Simulation summary

## LiF (#225)
PBE0 results
Debye temperature: 728 K
experiment: Debye temperature = 732 K (calorimetric, low-temperature limit)

## pyrochlore Nd2Zr2O7
HSE06+D3 results
Debye temperature: 544 K
experiment: Debye temperature = 514 K (pyrochlore, powder, calorimetric, heat capacity)

## CoPS3 (#12)
HSEsol results
Debye temperature: 291 K

## spinel HgCr2Se4
HSEsol results
Debye temperature: 254 K
experiment: Debye temperature = 540 K (spinel, high temperature range)

## Mo2BC (#63)
r2SCAN0 results
Debye temperature: 764 K
experiment: Debye temperature = 529 K (orthorhombic, calorimetric, counted per Mo atom only)

## TlSe-type TlInTe2
HSE06+D3 results
Debye temperature: 167 K
experiment: Debye temperature = 148 K (TlSe type)

## GdRh (#221)
PBE0 results
Debye temperature: 247 K
experiment: Debye temperature = 198 K (CsCl type, polycrystal, calorimetric, heat pulse calorimetry)

## rock salt EuS
B3LYP results
Debye temperature: 273 K
experiment: Debye temperature = 205 K (NaCl type, diffraction, from X-ray Debye-Waller factors)

## B20 FeGe (P213)
HSEsol results
Debye temperature: 373 K
experiment: Debye temperature = 390 K (cubic B20, single crystal, calorimetric, low-temperature specific heat)

## cubic CdF2
r2SCAN0 results
Debye temperature: 342 K
experiment: Debye temperature = 322.7 K (fluorite, 295 K, from elastic constants, Hill average of single-crystal constants, ultrasonic pulse)

## rock salt CaO (#225)
DFT-HSE06 results
Debye temperature: 670 K
experiment: Debye temperature = 674.4 K (rock salt, single crystal, 298 K, from elastic constants, Hill average from single-crystal constants)

## α-CuInSe2
HSE06+D3 results
Debye temperature: 232 K
experiment: Debye temperature = 221.9 K (chalcopyrite)

## L12 Cu3Au (Pm-3m)
HSEsol results
Debye temperature: 283 K
experiment: Debye temperature = 285 K (ordered L1_2, calorimetric)

## LiAlO2 (P41212)
HSEsol results
Debye temperature: 687 K
experiment: LiAlO2 (phase not stated): Debye temperature = 676 K (calorimetric, low-temperature heat capacity)

## GdRh2Si2 (#139)
HSE06+D3 results
Debye temperature: 489 K

## orthorhombic V2C
r2SCANh results
Debye temperature: 720 K
experiment: V2C (phase not stated): Debye temperature = 490 K (calorimetric, low-temperature specific heat)

## wurtzite ZnO
PBE0 results
Debye temperature: 422 K
experiment: Debye temperature = 414 K (calorimetric, T→0 limit from published cryogenic heat capacities)

## skutterudite LaOs4Sb12
DFT-r2SCAN results
Debye temperature: 289 K
experiment: Debye temperature = 270 K (single crystal, calorimetric, relaxation calorimetry)

## orthorhombic Sb2Se3 (Pnma)
HSE06+D3 results
Debye temperature: 202 K
experiment: Debye temperature = 240 K (80 K)

## β-FeSi2
r2SCAN0 results
Debye temperature: 750 K
experiment: Debye temperature = 630 K (0 K, calorimetric, heat capacity)

## L12 YbIn3
PBE0 results
Debye temperature: 210 K

## YAG (Y3Al5O12) (#230)
r2SCAN0 results
Debye temperature: 765 K
experiment: Debye temperature = 741 K (from elastic constants)

## rutile SnO2
r2SCANh results
Debye temperature: 557 K
experiment: Debye temperature = 570 K

## YNiC2 (#38)
PBE0 results
Debye temperature: 620 K
experiment: YNiC2 (Cm): Debye temperature = 582 K (calorimetric, relaxation calorimetry)

## B2 TmCd
HSEsol results
Debye temperature: 221 K

## rhombohedral B4C
HSEsol results
Debye temperature: 1463 K
experiment: Debye temperature = 1370 K (calorimetric)